Computed values

| Crystal | Symmetry | Case | Method | Result | lab value |
|---|---|---|---|---|---|
| LiH | Fm-3m | on the r2SCAN structure | r2SCAN with independent particles and G0W0's gap, at long wavelengths | refractive index 1.79; birefringence 0.000 | refractive index 1.9 (prism indices at 436-589 nm extrapolated to infinite wavelength) |
| D03 Fe3Ga | Fm-3m | - | HSE06 | spin moment of Fe 3.24 μB | ordered moment 1.5 μB (for Fe, 298 K, site A) |
| FeB-type NiY | - | - | revPBE+D3 | volume 19.3 Å³ per atom | volume 20.34 Å³/atom (diffraction) |
| rock-salt FK | - | - | revTPSS | bulk modulus 29 GPa | bulk modulus 30.5 GPa (rocksalt, 293 K) |
| FeGa₃ | P4₂/mnm, No. 136 | - | r2SCAN+D4 | volume 15.3 Å³ per atom | volume 16.07 Å³/atom (diffraction) |
| bixbyite In₂O₃ | Ia-3, No. 206 | - | revPBE+D3 | volume 13.4 Å³ per atom | volume 12.94 Å³/atom (diffraction) |
| chalcopyrite As₂CdSn | I-42d, No. 122 | - | PBE+D3 | formation energy -0.06 eV per atom | formation enthalpy -60.7 kJ/mol |
| gamma-Si3N4 | Fd-3m | on the r2SCAN structure | G₀W₀@r2SCAN | theoretical band gap 5.40 eV | band gap 4.8 eV (cubic spinel, powder, soft X-ray absorption and emission spectroscopy) |
| Ge₂Na₂Se₆Zn | I4/mcm, No. 140 | - | optB88-vdW | volume 26.3 Å³ per atom | volume 25.62 Å³/atom (293 K, diffraction) |
| ZnSO4·7H2O | P212121 | - | optB88-vdW | volume 8.8 Å³ per atom | - |
| Ag₁₁KO₁₆V₄ | Pbca, No. 61 | - | r2SCAN+D4 | volume 14.1 Å³ per atom | - |
| skutterudite RhSb₃ | - | - | optB86b-vdW | lattice constant a 9.322 Å | a = 9.229 Å (skutterudite, 300 K, powder XRD Rietveld) |